{"compound": "trigonal Ga₆NP₄As", "space_group": "P3m1, no. 156", "method": "r2SCAN", "density [g/cm³]": 4.563, "mean distance to the nearest neighbour [Å]": 2.267, "lattice constant a [Å]": 3.777, "lattice constant c [Å]": 18.60, "mean distance from the Ga site to its first shell of neighbours [Å]": 2.316}
{"compound": "cubic CoFe₂Si", "space_group": "Fm3̄m, no. 225", "method": "PBEsol", "density [g/cm³]": 7.865, "mean distance to the nearest neighbour [Å]": 2.388, "lattice constant a [Å]": 5.516, "mean distance from the Co site to its 8 nearest neighbours [Å]": 2.388, "experiment": "a = 5.64 Å (295 K, powder XRD with Si standard)"}
{"compound": "Mo6PtNi2", "space_group": "P-3m1", "method": "PBEsol", "density [g/cm³]": 11.42, "mean distance to the nearest neighbour [Å]": 2.654, "lattice constant a [Å]": 2.696, "lattice constant c [Å]": 20.53, "mean distance from the Mo site to its 12 nearest neighbours [Å]": 2.747}
{"compound": "trigonal Ce₂AgAuSi₂", "space_group": "P3m1, no. 156", "method": "PBEsol", "density [g/cm³]": 8.397, "mean distance to the nearest neighbour [Å]": 2.719, "lattice constant a [Å]": 4.323, "lattice constant c [Å]": 7.836, "mean distance from the Si site to its 3 nearest neighbours [Å]": 2.496}
{"compound": "cubic PbSrBiSbO₆", "space_group": "F4̄3m, no. 216", "method": "HSE06", "density [g/cm³]": 7.881, "mean distance to the nearest neighbour [Å]": 2.208, "lattice constant a [Å]": 8.472, "mean distance from the Pb site to its 12 nearest neighbours [Å]": 2.999}
{"compound": "cubic SrVF₆", "space_group": "Fm3̄m, no. 225", "method": "PBEsol", "density [g/cm³]": 2.754, "mean distance to the nearest neighbour [Å]": 1.911, "lattice constant a [Å]": 8.477, "mean distance from the V site to its 6 nearest neighbours [Å]": 1.842}
{"compound": "hexagonal W₂MoCrN₄", "space_group": "P6̄2m, no. 189", "method": "r2SCAN", "remark": "doubtful", "density [g/cm³]": 12.26, "mean distance to the nearest neighbour [Å]": 2.117, "lattice constant a [Å]": 4.871, "lattice constant c [Å]": 11.30}
{"compound": "tetragonal Nb₄FeCu₃", "space_group": "P4/mmm, no. 123", "method": "r2SCAN", "density [g/cm³]": 8.751, "mean distance to the nearest neighbour [Å]": 2.694, "lattice constant a [Å]": 2.790, "lattice constant c [Å]": 15.06, "mean distance from the Nb site to its first shell of neighbours [Å]": 2.824}